Simulation summary

formula, symmetry, case, experiment, theory, remark, result
Mg4PdZn2, -, "(0001) film, about 7 Å thick (on the ordered crystal's own axes), with Li for the outermost Mg", -, HSE06, -, electron work function 3.15 eV
(010)-oriented monoclinic iron gold antimonide FeAuSb4 surface, P21/c, 6.4 Å thick, -, PBEsol, -, average nearest-neighbor distance 2.464 Å; height difference between the highest and lowest nuclei in the film 4.722 Å; minimum interatomic distance 2.430 Å
manganese aluminium boride MAB phase, Cmmm, -, "ordered moment = 0.71 μB (for Mn, at 1.6 K, by neutron diffraction)", MVS, -, density of electronic states g(E) within roughly 0.4 eV on either side of the Fermi level 0.590 states/eV per atom; spin polarization near EF -24.46 %; highest spin magnetic moment among all atomic sites 2.401 Bohr magnetons
(10-10)-oriented hexagonal intermetallic IrAl2 surface, P-62m, 12.3 Å thick, -, PBEsol, -, density of electronic states g(E) within roughly 0.2 eV on either side of the Fermi level 0.365 states/eV per atom
Ta3Ni, Pm-3n, "Sc substituting for Ta, 1 in 24", -, WC, doubtful: it includes the strain energy of another functional's geometry, substitutional energy 0.08 eV
intermetallic SrTl, -, "(110)-oriented slab, ~8 Å thick, outermost Sr replaced by Mg", -, r2SCAN, doubtful, density of electronic states g(E) within roughly 0.2 eV on either side of the Fermi level 0.679 states/eV per atom
orthorhombic CaZr2TeO8, Cmmm, -, -, HSE06, -, computed largest energy gap near the Fermi level 3.940 eV; computed occupied-unoccupied gap 3.940 eV
tetragonal intermetallic HfPd4Zn5, P4/mmm, -, -, HISS, -, density of electronic states g(E) within roughly 0.2 eV on either side of the Fermi level 0.281 states/eV per atom
NaCl-type strontium monosulfide, -, -, "band gap = 4.32 eV (an indirect gap, at an unstated temperature)", PBEsol, -, computed energy band gap 2.32 eV
tetragonal intermetallic Zr3V2Ag, P4/mmm, -, -, LDA, -, density of electronic states g(E) within roughly 0.4 eV on either side of the Fermi level 1.377 states/eV per atom
(110)-oriented monoclinic intermetallic MgGa5 surface, C2/m, 11.0 Å thick, -, HSE06, doubtful, density of electronic states g(E) within roughly 0.2 eV on either side of the Fermi level 0.306 states/eV per atom
tetragonal Sr5Si2As, I4/mcm, "neutral Va_Sr center (8-fold site), relative to the pure elements, supercell of 32 atoms", -, PET-MAD-S 1.6 (machine-learned potential), -, formation energy E_f 1.09 eV